With HISS, we obtain for TaHf<sub>2</sub>N (Cmmm) a density of states N(E) averaged over approximately E<sub>F</sub> ± 0.2 eV of 0.312 states/eV per atom.
Calculations on Pb<sub>4</sub>ZnSe<sub>2</sub>Te<sub>3</sub> (I-4m2) (on the lattice of ZnHg4Se2Te3) with r2SCAN yield a min. optical phonon freq. at Γ (imag. as negative) of -73.39 cm-1.
With r2SCAN+D3(BJ)-ATM, we obtain for Zn2SnSiAs2P2 (P1) a V/N of 22 Å3/atom.
Measurements on Zr (Im-3m) find a volume of 23.72 Å³/atom (diffraction). Calculations on omega-Zr (P6/mmm) with r2SCAN yield a V/N of 23 Å3/atom.